Calculations on Pb2SSe (space group Pmm2) (+1% uniaxial strain along [010], other dimensions held) with PBE yield a calculated energy band gap of 0.5 eV. In experiments on unstrained PbS0.5Se0.5 (alloy, Fm-3m), the band gap is 0.33 eV (300 K). With PBE0, we obtain for RbCdSb (space group P4/nmm) (+1.2% biaxial strain in the (001) plane) a calculated energy band gap of 0.0 eV. Calculations on Cu3Fe2Ni5 (space group P4/mmm) with PBE yield a calculated energy band gap of 0.0 eV. Calculations on GaMg2AgSe4 (space group Pmn21, orthorhombic) (+3.6% biaxial strain in the (010) plane, other dimensions held) with HSE06@PBE yield a calculated energy band gap of 2.2 eV. Calculations on covellite copper(II) sulfide with rev-vdW-DF2 yield a calculated energy band gap of 0.0 eV. Calculations on Cu2ZnGeTe4 (space group I-4) (-0.8% biaxial strain in the (001) plane) with HSE06 yield a calculated energy band gap of 0.5 eV. Calculations on AgNa5Te3 (space group P-62m, hexagonal) with HSE06@PBE yield a calculated energy band gap of 1.4 eV. With LDA, we obtain for ordered PbZr0.5Ti0.5O3 (space group I4/m, tetragonal) (+2% biaxial strain in the (110) plane, other dimensions held) a calculated energy band gap of 2.1 eV. Calculations on a two-dimensional crystal of ordered In0.5Ga0.5S0.5Se0.5 with PBE yield a calculated energy band gap of 1.3 eV. With PBE, we obtain for ordered CuIn0.5Al0.5O2 (space group P2/m, monoclinic) a calculated energy band gap of 0.9 eV. Calculations on NiMgK2F6 (space group Fm-3m, cubic) (at 5 GPa) with B3LYP yield a calculated energy band gap of 6.1 eV. With PBEsol, we obtain for lithium bromide (space group P63/mmc, hexagonal) a calculated energy band gap of 5.0 eV. Measurements on LiBr (Fm-3m) find an optical gap of 7.2 eV (lowest absorption peak). Calculations on lead diselenite (space group P21/c, monoclinic) (-0.5% uniaxial strain along [010]) with r2SCAN+rVV10 yield a calculated energy band gap of 3.6 eV. Calculations on Pb6CdZnSe8 (space group P2/m) (-3% biaxial strain in the (001) plane) with RPBE yield a calculated energy band gap of 0.2 eV. Calculations on a two-dimensional crystal of ordered Sn0.5Ge0.5Sb2Te4 (-0.8% uniaxial strain in its plane, at right angles to a shortest lattice vector) with HSE06 yield a calculated energy band gap of 0.4 eV. Calculations on VScCa2O6 (space group I4/m, tetragonal) (+2% biaxial strain in the (001) plane, other dimensions held) with r2SCAN+rVV10 yield a calculated energy band gap of 1.8 eV. Calculations on ordered TlCl0.5Br0.5 (space group Imma, orthorhombic) with HSE06@PBE yield a calculated energy band gap of 2.5 eV. With LDA, we obtain for cubic lutetium dihydride (+1.5% biaxial strain in the (110) plane) a calculated energy band gap of 0.0 eV. Measurements on unstrained LuH2 (cubic fluorite, Fm-3m) find a band gap of 0 eV (metallic, no gap). With PBEsol, we obtain for ordered Sn0.5Si0.5Se2 (space group C2, monoclinic) (-0.5% biaxial strain in the (001) plane) a calculated energy band gap of 1.0 eV. Calculations on SnPbSeTe (space group P4/mmm, tetragonal) (+1.2% shear strain between [110] and [001]) with SCAN yield a calculated energy band gap of 0.0 eV. Calculations on Mg2CdZnO4 (space group P3m1) (P3m1 order with 10% unlike pairs) with HSE06@PBE yield a calculated energy band gap of 2.3 eV. Calculations on ordered PdSi0.5Ge0.5 (space group P21, monoclinic) with PBEsol (remark: doubtful: it relaxed to a cell whose proportions differ from the given one's by over 8%) yield a calculated energy band gap of 0.0 eV. With PBE, we obtain for Ni3Pb2S2 (space group R-3m) (-1.5% biaxial strain in the (0001) plane) a calculated energy band gap of 0.0 eV. With WC, we obtain for PtNa2Cl6 (space group Fm-3m, cubic) a calculated energy band gap of 1.6 eV.